Computed values

| Crystal | Symmetry | System | experiment | Theory | Remark | Result |
|---|---|---|---|---|---|---|
| ordered Sc0.5Ga0.5N | P3m1, trigonal | (0001) plane strained biaxially by +1% | - | DFT (PBEsol) | doubtful | hole mass (harmonic mean over directions) 1.408 m_e |
| rock salt BaSe | Fm-3m, cubic | - | - | PBEsol+SOC | - | hole mass (harmonic mean over directions) 0.401 m_e |
| 2H-AgGaO2 | P63/mmc | - | - | DFT (LDA) | doubtful | hole mass (harmonic mean over directions) 1.300 m_e |
| ordered In0.5Ga0.5N | P3m1, trigonal | (0001) plane strained biaxially by +2.4% | - | GLLB-SC | - | hole mass (harmonic mean over directions) 0.258 m_e |
| spinel MgIn2S4 | - | - | - | DFT (PBEsol) | doubtful | hole mass (harmonic mean over directions) 0.720 m_e |
| Al1 B2 N2 P1 | I-4m2, tetragonal | uniaxially strained by -3.6% along [100] | - | DFT (PBEsol) | - | hole mass (harmonic mean over directions) 0.315 m_e; energy relative to the unstrained cell 17.18 meV/atom; uniaxial stress, positive in tension -16.76 GPa |
| hexagonal CdSe | - | at 2 gigapascals | CdSe (P63mc) at ambient pressure: hole mass 0.6 m_e, shear modulus 15.3 GPa, Young's modulus 42.17 GPa (polycrystal, 295 K, from pulse-echo speeds of sound); CdSe (hexagonal, P63mc) at ambient pressure: C11 74.1 GPa (single crystal, constant electric field); CdSe (hexagonal, point group 6mm, P63mc) at ambient pressure: C12 45.2 GPa (single crystal) | DFT (PBEsol) | - | hole mass (harmonic mean over directions) 0.174 m_e; shear modulus (Hill average) 13.19 GPa; Young's modulus (Hill average) 36.91 GPa; elastic constant C11 79.43 GPa; elastic constant C12 55.21 GPa |
| zinc blende CdS | F-43m, cubic | at 4 gigapascals | CdS (P63mc) at ambient pressure: hole mass 0.8 m_e (300 K), shear modulus 15 GPa, Young's modulus 45 GPa | DFT (PBEsol) | - | hole mass (harmonic mean over directions) 0.280 m_e; shear modulus (Hill average) 14.28 GPa; Young's modulus (Hill average) 40.43 GPa; elastic constant C11 89.20 GPa; elastic constant C12 74.79 GPa |
| otavite (CdCO3) | R-3c, rhombohedral | - | - | TASK | - | hole mass (harmonic mean over directions) 1.480 m_e |
| zinc magnesium nitride (ZnMg2N2) | P-3m1, trigonal | - | - | DFT (PBEsol) | doubtful | hole mass (harmonic mean over directions) 0.631 m_e |
| rock salt SrSe | Fm-3m, cubic | +1.5% strain along [001], no Poisson relaxation | - | optB86b-vdW | - | hole mass (harmonic mean over directions) 0.423 m_e; energy relative to the unstrained cell 2.067 meV/atom; uniaxial stress, positive in tension 1.476 GPa |
| PbFCl-type CaFCl | - | (001) plane strained biaxially by +1.5% | - | optB88-vdW | doubtful | hole mass (harmonic mean over directions) 1.647 m_e |
| zinc blende ZnS | - | - | hole mass 0.59 m_e (zincblende, 300 K), shear modulus 31.8 GPa (β, polycrystal), Young's modulus 73.8 GPa (multispectral grade, hot isostatically pressed), C11 104 GPa (cubic, single crystal), C12 65.3 GPa (cubic, 293 K) | DFT (PBEsol) | - | hole mass (harmonic mean over directions) 0.354 m_e; shear modulus (Hill average) 34.54 GPa; Young's modulus (Hill average) 90.58 GPa; elastic constant C11 107.7 GPa; elastic constant C12 65.97 GPa |
| yttrium scandium aluminum nitride (Y2ScAlN4) | R-3m, rhombohedral | - | - | DFT (PBE) | doubtful: the gap is so narrow that the bands may be inverted | hole mass (harmonic mean over directions) 0.412 m_e |
| ordered Mg0.5Zn0.5O | P3m1, trigonal | +4.5% strain along [0001], no Poisson relaxation | - | PBEsol+D3 | doubtful | hole mass (harmonic mean over directions) 0.740 m_e |
| zinc blende InP | - | at 4 gigapascals | InP (F-43m) at ambient pressure: hole mass 0.64 m_e (weighted average) | SCAN | - | hole mass (harmonic mean over directions) 0.183 m_e |